Computed values

In the lab, CuMnO2 (C2/m) shows a bulk modulus of 116 GPa (monoclinic distorted delafossite, powder, synchrotron XRD in diamond anvil cell). Within HSE06, crednerite CuMnO₂ is found to have a K_HSE06 of 120 GPa, a G_HSE06 of 46 GPa and a Young's modulus calculated with HSE06 of 122 GPa.
Within HSE06, rhombohedral Cu₂Cd₃P₁₀ (R3m) is found to have a K_HSE06 of 68 GPa, a G_HSE06 of 45 GPa and a Young's modulus calculated with HSE06 of 110 GPa.
Gd2BiO2 (I4/mmm) was studied in HSE06, where its K_HSE06 equals 72.3 GPa, its G_HSE06 equals 35 GPa and its Young's modulus calculated with HSE06 equals 91 GPa.
As measured, AgGaTe2 (I-42d) has a bulk modulus of 41.2 GPa (by x-ray diffraction under pressure, on a powder). chalcopyrite silver gallium telluride was studied in HSE06, where its K_HSE06 equals 44.6 GPa, its G_HSE06 equals 18 GPa and its Young's modulus calculated with HSE06 equals 49 GPa.
Within HSE06, Ag2HgGeSe4 (P1) (remark: relaxed again into space group I-4) is found to have a K_HSE06 of 49 GPa, a G_HSE06 of 15 GPa and a Young's modulus calculated with HSE06 of 42 GPa.
Pb3In4O12 (P-1) was studied in HSE06, where its K_HSE06 equals 163 GPa, its G_HSE06 equals 55 GPa and its Young's modulus calculated with HSE06 equals 149 GPa.
Within HSE06, tetragonal barium tritelluride (BaTe₃) (P4̄2₁m) is found to have a K_HSE06 of 26 GPa, a G_HSE06 of 17 GPa and a Young's modulus calculated with HSE06 of 43 GPa.
Within HSE06, tetragonal Ag₂CdGeTe₄ (I4̄) is found to have a K_HSE06 of 40.3 GPa, a G_HSE06 of 15 GPa and a Young's modulus calculated with HSE06 of 40 GPa.
Within HSE06+D3, monoclinic GeSiS₃ (P2₁/c) (remark: relaxed again to an a axis 10% shorter than its try's) is found to have a K_HSE06 of 30 GPa, a G-modulus of 17.6 GPa and a Young's modulus calculated with HSE06 of 44 GPa.
Within HSE06, trigonal Al₄V₂O₉ (P3̄c1) is found to have a K_HSE06 of 249 GPa, a G_HSE06 of 105 GPa and a Young's modulus calculated with HSE06 of 277 GPa.
Within HSE06, cubic Sr₃BiN (Pm3̄m) is found to have a K_HSE06 of 47 GPa, a G_HSE06 of 40 GPa and a Young's modulus calculated with HSE06 of 93 GPa.
monoclinic Fe₇Ti₃O₁₅ (Cc) was studied in HSE06, where its K_HSE06 equals 196.7 GPa, its G_HSE06 equals 77 GPa and its Young's modulus calculated with HSE06 equals 204 GPa.
Within HSE06, monoclinic silver(II) oxide (AgO) (P2₁/c) is found to have a K_HSE06 of 64.4 GPa, a G_HSE06 of 24 GPa and a Young's modulus calculated with HSE06 of 64 GPa.
orthorhombic V₅B₆ (Cmmm) was studied in HSE06, where its K_HSE06 equals 309 GPa, its G_HSE06 equals 260 GPa and its Young's modulus calculated with HSE06 equals 610 GPa.
stannite-type Cu₂CdSnTe₄ was studied in HSE06+D3, where its K_HSE06 equals 55 GPa, its G_HSE06 equals 21 GPa, its Young's modulus calculated with HSE06 equals 55 GPa, its average sound velocity equals 2.042 km/s and its minimum shear modulus equals 12.2 GPa.
In experiments on NaGaSi2O6 (C2/c), the bulk modulus is 122 GPa (clinopyroxene, 300 K). NaGaSi₂O₆ clinopyroxene was studied in HSE06, where its K_HSE06 equals 125.4 GPa, its G_HSE06 equals 71 GPa and its Young's modulus calculated with HSE06 equals 180 GPa.